With r2SCAN meta-GGA, we obtain for Zn4Cd2S3Se3 (Cm) a calculated band gap of 1.59 eV. Calculations on GaIn4Sb5 (R3m) with SevenNet-l3i5 (machine-learned potential) yield a formation energy of -0.11 eV/atom. With optB88-vdW, we obtain for a (0 0 1) slab of clausthalite (PbSe) (12.4 Å film) an electron affinity of 3.61 eV. Experiment gives PbSe (Fm-3m) an electron affinity of 4.2 eV. Calculations on AlScSb2 (R3m) with DFT (PBE) (remark: without LO-TO splitting) yield a highest zone-center phonon of 285 cm-1. With DFT (PBEsol), we obtain for a neutral N vacancy (next to 2 Hf, 1 Nb and 3 Ti) in HfTi2Nb2N5 (C2/m) (30-atom cell) a density of states within about 0.4 eV of the Fermi level of 0.423 states/eV per atom. With DFT (PBE), we obtain for the NbTaAsP (0 1 0) surface (Imm2) (6.8 Å film) a work function of 4.73 eV. With HSE06@PBE, we obtain for the PdCs2I6 (1 0 0) surface (I4/mmm) (4.6 Å film) an ionization potential of 6.37 eV. Calculations on the Al2InP2As (11-20) surface (P3m1) (4.0 Å film) with r2SCAN meta-GGA yield an ionization potential of 5.94 eV. Calculations on a (110) thin film of LaC2 (about 14 Å thick, with Y for the outermost La) with DFT (PBE) yield a work function of 2.87 eV. With DFT (PBE), we obtain for La2CrAlO6 (R-3) a calculated widest gap near the Fermi level of 1.734 eV and a calculated gap between filled and empty levels of 1.734 eV. Calculations on a 2D slab of Ga6TeSe3S2 (Cm) (2 layers) with HSE06@PBE (remark: doubtful) yield an ionization potential of 6.17 eV. With DFT-LDA, we obtain for a neutral In-site vacancy in InHf2C MAX phase (32-atom cell, from the pure elements) a formation energy of 3.04 eV. Calculations on S-site As (next to 1 Cd and 3 Zn) in Zn2Cd4S3Se3 (P3m1) (1 in 9) with r2SCAN meta-GGA yield a lattice constant a of 4.130 Å, a lattice constant c of 20.48 Å, a mean distance from the doped site to its 4 nearest neighbours of 2.509 Å and a change in volume per atom of 0.520 %. Calculations on the (111) surface of Cu2O (Pn-3m) (9.8 Å film) with DFT (PBEsol) yield an ionization potential of 4.86 eV. In experiments on it, the ionisation energy is 5.78 eV ((111) face, 90 K, 6 eV laser photoemission). With DFT (PBEsol), we obtain for a (001) thin film of SnSb (about 9 Å thick, with Ge for the outermost Sn) a mean distance to the nearest neighbour of 2.856 Å, a height between the outermost atoms of 5.893 Å and a distance from a replaced site to the nearest atom of the rest of the film of 2.765 Å. With DFT (PBE), we obtain for the (100) surface of AgCoGaO3 (Pmn21) (4.0 Å film) a mean distance to the nearest neighbour of 1.956 Å, a distance between the film's outermost nuclei of 3.446 Å and a shortest distance between two atoms of 1.842 Å. With r2SCAN meta-GGA, we obtain for InBTeF4 (F-43m) a density of states within about 0.4 eV of the Fermi level of 0.090 states/eV per atom. Calculations on a sheet of Ge2P2Te (P-3m1) (2 layers) with DFT-LDA (remark: doubtful) yield a cleavage energy of 0.46 J/m2. With TPSS, we obtain for Zr-site vanadium in ZrP2 (Pnma) (1 in 8) (remark: doubtful: it includes the strain energy of another functional's geometry) a substitution energy of 2.53 eV. With DFT (PBEsol), we obtain for a neutral Rh-site vacancy (next to 10 Pt and 2 Rh) in Rh3Pt5 (I4/mmm) (under -0.5% of biaxial strain in the (001) plane, 32-atom cell) a density of states within about 0.4 eV of the Fermi level of 1.545 states/eV per atom. Calculations on the Zn2CaSb2 (10-11) surface (P-3m1) (10.4 Å film) with DFT (PBE) yield a surface energy of 0.28 J/m2. With HSE06@PBE, we obtain for the (001) surface of KSbS2 (C2/c) (5.9 Å film) a calculated band gap of 2.21 eV. Experiment gives bulk KSbS2 (C2/c) a band gap of 1.67 eV (polycrystal, 300 K, database entry flagged as not calculated). Calculations on Al4AsPSb2 (Pm) with PW91 yield a hole mass (harmonic mean over directions) of 0.335 m_e and an energy of mixing from Al2AsSb and Al2PSb in the Pmn21 structure of 1.689 meV/atom. With PBE+D3(BJ), we obtain for a 2D slab of BiSb3SeTe5 (Cm) (1 layer) an ionization potential of 4.95 eV.